Calculated properties

With DFT (r2SCAN), we obtain for rhombohedral Sc6WO12 (space group R-3, #148) (at 3 GPa) a mean atomic volume of 11 Å³/atom. Experimentally, Sc6WO12 (R-3) at ambient pressure has a volume of 11.66 Å³/atom (diffraction).
With N12, we obtain for monoclinic SrCo2GeP (space group Cm, #8) a near-Fermi-level density of states (DOS, window half-width ≈ 0.4 eV) of 0.688 states/eV per atom, an electron spin polarization in an energy window around EF of 11.38 % and a largest atomic spin magnetic moment of 0.384 μB.
Calculations on rhombohedral sulfur (space group R-3, #148) (at 4 GPa) with DSH yield a calculated minimum direct band gap of 3.159 eV.
Calculations on rhombohedral Sc4Ir3 (space group R-3m, #166) (+0.5% uniaxial strain along [11-20]) with PET-OMat-S (machine-learned potential) yield an E(ε) − E(0) of 0.173 meV/atom and an applied uniaxial stress (σ > 0 for tension) of 0.567 GPa.
With rSCAN, we obtain for trigonal SnPt2S2Se4 (space group P3m1, #156) a near-Fermi-level density of states (DOS, window half-width ≈ 0.2 eV) of 0.086 states/eV per atom.
Calculations on rhombohedral C5N4 (space group R3c, #161) (+3% biaxial strain in the (11-20) plane) with HSE06+BSE yield a median energy of optical transitions of 10.56 eV.
With DFT (LDA), we obtain for rhombohedral ordered AlP0.75As0.25 (space group R3m, #160) (on the lattice of Ga4P3As) a calculated minimum direct band gap of 2.159 eV.
With DFT (r2SCAN), we obtain for tetragonal Ru3ZnSi2 (space group P4/mmm, #123) (at 3 GPa) a mean atomic volume of 13 Å³/atom.
With DFT (PBEsol), we obtain for orthorhombic Fe3Pt (space group Immm, #71) a mean atomic volume of 12 Å³/atom. As measured, Fe3Pt (Pm-3m) has a volume of 14.49 Å³/atom (diffraction).
With TASK, we obtain for TlInF2 (space group Amm2) (remark: doubtful) a harmonic average of the effective mass of holes over crystal directions of 1.582 m₀.
With TM, we obtain for rhombohedral TiSHCl (space group R3m, #160) (-0.8% biaxial strain in the (0001) plane) an electron effective mass of 1.50 m₀.
With MS2, we obtain for AlAsSe (space group P21/m) an electron effective mass of 0.28 m₀.
With hybrid DFT (HSE06), we obtain for Ge2Sn3ZnO6 (space group P4mm) (at 0.5 GPa) a calculated bandgap energy of 1.2 eV.
With hybrid DFT (HSE06), we obtain for HgSe2 (space group Fm-3m) (on the lattice of ZnSe2) a near-Fermi-level density of states (DOS, window half-width ≈ 0.2 eV) of 0.535 states/eV per atom and an average Fermi velocity of 9.079 10⁵ m/s.
Calculations on tetragonal LaIrPdSb2 (space group P4/nmm, #129) (-4.5% uniaxial strain along [001]) with DFT (r2SCAN) yield a near-Fermi-level density of states (DOS, window half-width ≈ 0.2 eV) of 0.411 states/eV per atom, an E(ε) − E(0) of 13.04 meV/atom and an applied uniaxial stress (σ > 0 for tension) of -3.995 GPa.
Calculations on orthorhombic YGa (space group Cmcm, #63) (+2% uniaxial strain along [100]) with HSE12s yield a calculated bandgap energy of 0.0 eV.